Calculated properties

When LiPbSn (P63/mmc) is calculated with PBEsol, the D_calc is 7.198 g cm⁻³, the avg. NN distance r_NN is 3.092 Å, the cell length a is 5.279 Å, the c-axis lattice parameter is 6.363 Å and the mean bond length between the Sn site and its 11 nearest neighbours is 3.285 Å. We ran PBEsol on CdPb3Te4 (Pm-3m) and found that its atomic volume is 31.9 Å^3/atom. We ran PBE on ordered Mo0.5W0.5O3 (P4mm, No. 99) (-1.6% biaxial strain in the (001) plane) and found that its theoretical minimum direct band gap is 0.162 eV. We ran SevenNet-l3i5 (machine-learned potential) on Sr4Bi2O (I4/mmm, No. 139) and found that its atomic volume is 32.4 Å^3/atom. We ran TASK on ordered SrHf0.5Zr0.5O3 (P2_1/c, No. 14) (+0.8% biaxial strain in the (001) plane) and found that its theoretical minimum direct band gap is 5.071 eV. We ran PBE on SnS2 (tin disulfide) (I-42d, No. 122) (remark: doubtful: it relaxed to a cell whose proportions differ from the given one's by over 8%) and found that its lowest Γ-point phonon frequency excluding acoustic modes (imaginary reported as negative) is 65.68 1/cm. We ran SCAN on CoPtAl2 (P4/mmm, No. 123) and found that its total magnetic moment per atom is 0.23 μB per atom. When Co4Al3Fe (P4/mmm) (P4/mmm order with 33% unlike pairs) is calculated with PBE, the D_calc is 6.670 g cm⁻³ and the avg. NN distance r_NN is 2.457 Å. We ran PET-OMAD-S (machine-learned potential) on 4H-barium ruthenate (+1.5% biaxial strain in the (0001) plane) and found that its E_strain is 4.276 meV atom⁻¹ and its mean in-plane normal stress in the tension-positive convention is 3.337 GPa. When pyrochlore yttrium zirconate is calculated with PBEsol, the D_calc is 5.528 g cm⁻³, the avg. NN distance r_NN is 2.125 Å, the cell length a is 10.43 Å and the mean bond length between the Y site and its 8 nearest neighbours is 2.424 Å. When Hf2CN (Pm, No. 6) (+1.2% shear strain between [001] and [100]) is calculated with r²SCAN, the avg. NN distance r_NN is 2.259 Å, the shortest C–neighbor distance in the first coordination shell is 2.241 Å and the maximum distance from C to its first-shell neighbors is 2.329 Å. When anatase titanium dioxide (I4_1/amd, No. 141) is calculated with PBEsol+U, the theoretical minimum direct band gap is 2.832 eV. Experimentally, it has a smallest direct gap of 3.98 eV (anatase, experiment quoted from earlier work). We ran PBEsol on B2 PdMn and found that its N(E) within ~0.4 eV of E_F is 0.592 states/eV per atom and its largest atomic spin magnetic moment is 3.773 μB. In the lab, PdMn (CuAuI type, P4/mmm) shows an ordered moment of 4.4 μB (for Mn, 298 K, neutron diffraction). When Ba2LaNbO6 (C2/m, No. 12) is calculated with PET-OMat-S (machine-learned potential), the atomic volume is 16.7 Å^3/atom. Experimentally, Ba2LaNbO6 (C2/m) has a volume of 16.10 Å³/atom (diffraction). We ran PBE on YFe3Sn2 (P-62m, No. 189) and found that its total magnetic moment per atom is 0.94 μB per atom. When ZrRuSiN (R3m, No. 160) is calculated with PET-OMat-S (machine-learned potential) (remark: doubtful: it relaxed to a cell whose proportions differ from the given one's by over 8%), the arithmetic mean of the Voigt and Reuss shear moduli is 19.71 GPa, the Young's modulus E in the Hill approximation is 56.16 GPa, the C11 is 158.5 GPa, the C12 is 135.4 GPa, the C13 is 106.4 GPa and the C33 is 130.5 GPa. When Cs (Im-3m) is calculated with LDA, the bulk modulus is 6 GPa. In experiments on Cs (Im-3m), the bulk modulus is 2 GPa (298 K, isothermal). When Lu2ScAlO6 (I4/m, No. 87) is calculated with TPSS (remark: doubtful: it includes the strain energy of another functional's geometry), the ΔH_f is -3.37 eV atom⁻¹. We ran r²SCAN on InGa2Al3N6 (Cm, No. 8) (at 16 GPa) (remark: doubtful) and found that its reciprocal of the direction-averaged inverse hole effective mass is 0.847 m_e. When AlBNP (P-6m2, No. 187) (-1.5% uniaxial strain along [11-20]) is calculated with PET-MAD-S 1.6+D3(BJ) (machine-learned potential), the E_strain is 4.164 meV atom⁻¹ and the uniaxial normal stress (compression negative) is -6.190 GPa. We ran GFN1-xTB (tight binding) on SnSi3C2Ge2 (Pmm2) (+3% biaxial strain in the (001) plane) (remark: doubtful: it relaxed to a cell whose proportions differ from the given one's by over 8%) and found that its atomic volume is 17.0 Å^3/atom. When ordered Ge1.5Si1.5N4 (P-6, No. 174) (-1.5% biaxial strain in the (0001) plane) is calculated with PET-OMat-S+D3(BJ) (machine-learned potential), the E_strain is 7.259 meV atom⁻¹ and the mean in-plane normal stress in the tension-positive convention is -6.858 GPa. When ordered Cd0.5Zn0.5O (P-4m2, No. 115) is calculated with PET-MAD-S 1.6 (machine-learned potential), the lowest Γ-point phonon frequency excluding acoustic modes (imaginary reported as negative) is 101.3 1/cm. We ran PET-OMat-S+D3(BJ) (machine-learned potential) on TaNb2AsO10 (P-4, No. 81) and found that its atomic volume is 13.5 Å^3/atom. When cubic cesium tin bromide (+2.4% biaxial strain in the (111) plane) is calculated with GLLB-SC, the theoretical minimum direct band gap is 0.747 eV. We ran PBEsol on ordered Hg0.5Zn0.5Se0.5Te0.25S0.25 (P3m1, No. 156) (remark: without LO-TO splitting) and found that its highest optical phonon frequency at Γ is 299 1/cm. We ran SevenNet-0 (machine-learned potential) on Mg2Sn3O5 (R3m, No. 160) and found that its atomic volume is 17.2 Å^3/atom. When cubic potassium manganese fluoride is calculated with PBE, the cell length a is 4.234 Å, the D_calc is 3.303 g cm⁻³ and the avg. NN distance r_NN is 2.293 Å. As measured, it has a = 4.182 Å (cubic, single crystal, 192.4 K, X-ray Bond technique) and a density of 3.42 g/cm³ (perovskite). We ran GFN1-xTB (tight binding) on GeC7 (P-43m, No. 215) and found that its m_e* is 0.57 m_e. We ran MACE-MPA-0 (machine-learned potential) on Ba2NbZrO6 (P4/mmm) and found that its arithmetic mean of the Voigt and Reuss shear moduli is 76.98 GPa, its Young's modulus E in the Hill approximation is 197.5 GPa, its C11 is 284.8 GPa, its C12 is 84.89 GPa, its C13 is 86.01 GPa and its C33 is 279.1 GPa. When LaY2LuO6 (P3m1) (+4.5% uniaxial strain along [0001]) is calculated with SevenNet-0+D3(BJ) (machine-learned potential), the atomic volume is 14.2 Å^3/atom. When MgFe2O4 (I41/amd) is calculated with PBEsol+U, the total magnetic moment per atom is 0.00 μB per atom. As measured, MgFe2O4 (spinel, Fd-3m) has a saturation moment per atom of 0.157 μB (extrapolated to 0 K).